First-principles data

- NiCuSb2 (nickel copper antimonide) (P-3m1): DFT (LDA) volume per atom 18 Å^3/atom [lab value: volume 18.26 Å³/atom (diffraction)]
- Cs2 K3 Rb1 S2 Se3 Te1 (P1): DFT (LDA) volume per atom 35 Å^3/atom
- Al5 As1 Ga1 Sb5 (Cm): rVV10 volume per atom 29 Å^3/atom
- Rh-Cu compound Rh2Cu3 (R-3m): LAK volume per atom 14 Å^3/atom
- CaAu3SnGe (calcium gold tin germanide) (P-6m2): DFT (PBEsol) volume per atom 21 Å^3/atom
- ScTaO4 (scandium tantalate) (P21/c): DFT (PBEsol) volume per atom 12 Å^3/atom
- MgNiCuZn (F-43m), at 10 GPa: PET-OMat-S (machine-learned potential) volume per atom 12 Å^3/atom
- Al2 O7 Si2 (C2/m): hybrid DFT (HSE06) volume per atom 10 Å^3/atom
- Cd1 Cu1 Mg1 Se4 Zn1 (I-4), under an applied pressure of 6 GPa: r2SCAN+D4 volume per atom 22 Å^3/atom
- F6 Ge1 Ni1 (R-3): MACE-MPA-0 (machine-learned potential) volume per atom 12 Å^3/atom
- As1 Ga4 P2 Sb1 (P3m1), +2% [1-100] uniaxial strain: CAM-B3LYP volume per atom 23 Å^3/atom
- ScIrGa2 (Cmcm): hybrid DFT (HSE06) volume per atom 17 Å^3/atom
- Ba3Au2Hg2As4 (barium gold mercury arsenide) (P-3m1): DFT (r2SCAN) volume per atom 28 Å^3/atom
- VSnSSe3 (Cm): r2SCAN+rVV10 volume per atom 23 Å^3/atom
- TiVSn2O8 (titanium vanadium tin oxide) (Immm): r2SCAN+D3(BJ)-ATM volume per atom 11 Å^3/atom
- Pb4 S1 Se2 Te1 (Cm): r2SCAN+rVV10+SOC volume per atom 29 Å^3/atom
- Ag2 S4 Si1 Sr1 (I222): PET-OMat-S (machine-learned potential) volume per atom 22 Å^3/atom
- Cs2SrF4 (cesium strontium fluoride) (I4/mmm), biaxial ε_∥ = -1%, (001) plane: HISS+SOC volume per atom 24 Å^3/atom
- Ge2 In1 O7 Y1 (C2), biaxial ε_∥ = -2%, (001) plane: PET-OMAD-S (machine-learned potential) volume per atom 13 Å^3/atom
- Sc-Co-Al compound Sc2CoAl8 (P4/mmm): OFR2 volume per atom 16 Å^3/atom
- Zr-Ag-Pd-Al compound Zr3Ag2PdAl3 (P-62m): hybrid DFT (HSE06) volume per atom 18 Å^3/atom
- Ir1 O1 P1 Y1 (P4/nmm): rSCAN volume per atom 16 Å^3/atom
- Sc-Hf-Ti-Ir compound Sc4HfTiIr6 (C2/m), biaxial ε_∥ = +0.5%, (100) plane: hybrid DFT (HSE06) volume per atom 16 Å^3/atom
- ordered Mg0.25Zn0.75Te (R3m): DFT (PBEsol) volume per atom 29 Å^3/atom